Calculated properties

1. Gd<sub>12</sub>Ga<sub>6</sub>Al<sub>10</sub>Hf<sub>3</sub>O<sub>48</sub> (R-3): DFT-HSE06 calculated E<sub>g</sub> 5.15 eV
2. Gd<sub>8</sub>Lu<sub>4</sub>Al<sub>17</sub>Si<sub>3</sub>O<sub>45</sub>N<sub>3</sub> (P1): DFT-HSE06 calculated E<sub>g</sub> 4.25 eV
3. Cs2Ir8BeAl5Ge2 (I4/mmm): r2SCAN+rVV10 calculated E<sub>g</sub> 0.00 eV
4. Cs2Au (P42/mnm): r2SCANh calculated E<sub>g</sub> 0.00 eV
5. Ba<sub>2</sub>Sc<sub>2</sub>(B<sub>2</sub>O<sub>5</sub>)(BO<sub>3</sub>)<sub>2</sub> (C2/c): DFT-HSE06 calculated E<sub>g</sub> 5.32 eV
6. Ta<sub>2</sub>SbSe<sub>2</sub> (P2<sub>1</sub>/m): DFT-HSE06 calculated E<sub>g</sub> 0.00 eV
7. PtAl7F24 (P-1): r2SCAN0 calculated E<sub>g</sub> 4.28 eV
8. LaNd<sub>3</sub>Ag<sub>4</sub>Cl<sub>16</sub> (P-4): DFT-HSE06 (remark: 4f levels left out) calculated E<sub>g</sub> 4.76 eV
9. K<sub>2</sub>MgTiS<sub>4</sub> (Fddd): DFT-HSE06 calculated E<sub>g</sub> 3.25 eV
10. La5RhTe4 (P4/nmm): r2SCAN+rVV10 calculated E<sub>g</sub> 0.00 eV
11. Ca<sub>4</sub>Bi<sub>6</sub>O<sub>13</sub> (Amm2): DFT-HSE06 calculated E<sub>g</sub> 2.97 eV; vs measured: band gap 2.82 eV (powder, diffuse reflectance)
12. Nd<sub>3</sub>AsSe<sub>3</sub> (R3c): DFT-HSE06 (remark: 4f levels left out) calculated E<sub>g</sub> 1.31 eV
13. LiCuZnSiS4 (P-421m): DFT-HSE06 calculated E<sub>g</sub> 1.17 eV
14. Ba<sub>4</sub>Sr<sub>4</sub>Y<sub>4</sub>Al<sub>3</sub>SiO<sub>17</sub>N<sub>2</sub>F (Cm): DFT-HSE06 calculated E<sub>g</sub> 4.06 eV
15. Lu<sub>16</sub>O<sub>23</sub> (P1): DFT-HSE06 calculated E<sub>g</sub> 2.13 eV
16. Sc<sub>3</sub>AlO<sub>6</sub> (R-3): DD-RSH-CAM calculated E<sub>g</sub> 7.97 eV
17. Ag20Bi3RuF32 (I-4): DFT-HSE06 calculated E<sub>g</sub> 3.11 eV
18. InHf<sub>2</sub>ZrS<sub>6</sub> (P-31m): r2SCAN+rVV10 calculated E<sub>g</sub> 0.00 eV
19. Li2MgSiTe4 (I-4): DFT-HSE06 calculated E<sub>g</sub> 2.54 eV
20. AlB<sub>3</sub>O<sub>6</sub> (P6<sub>3</sub>/mmc): DFT-HSE06 calculated E<sub>g</sub> 7.06 eV
21. Sr<sub>2</sub>LaAlO<sub>5</sub> (Ima2): DFT-r2SCAN calculated E<sub>g</sub> 4.52 eV
22. Zn<sub>7</sub>In<sub>5</sub>N<sub>8</sub> (P3m1): DFT-r2SCAN calculated E<sub>g</sub> 0.00 eV
23. BaHfGe3O9 (P-6c2): DFT-HSE06 calculated E<sub>g</sub> 5.50 eV
24. La<sub>7</sub>YO<sub>12</sub> (P3m1): DFT-HSE06 calculated E<sub>g</sub> 5.26 eV
25. Ba<sub>3</sub>FeSi<sub>2</sub>O<sub>8</sub> (C2/m): DFT-HSE06 calculated E<sub>g</sub> 4.08 eV
26. Ca<sub>2</sub>La<sub>2</sub>NiO<sub>7</sub> (Pc): HSEsol calculated E<sub>g</sub> 3.14 eV
27. NaTaNb<sub>12</sub>O<sub>33</sub> (Amm2): DFT-HSE06 calculated E<sub>g</sub> 3.09 eV
28. RbNaSm<sub>2</sub>O<sub>4</sub> (P6<sub>3</sub>/mmc): DFT-HSE06 (remark: 4f levels left out) calculated E<sub>g</sub> 5.37 eV
29. SrTiO<sub>3</sub> (C2/m): r2SCANh calculated E<sub>g</sub> 3.03 eV; vs measured: SrTiO3 (Pm-3m): band gap 3.2 eV (bulk)
30. In<sub>2</sub>GaAs<sub>3</sub> (Imm2): DFT-r2SCAN calculated E<sub>g</sub> 0.23 eV
31. BiIrSe (P2<sub>1</sub>3): DD-r2SCANH with spin-orbit coupling calculated E<sub>g</sub> 0.83 eV
32. Hf<sub>7</sub>TeO<sub>16</sub> (P2<sub>1</sub>): DFT-HSE06 calculated E<sub>g</sub> 4.31 eV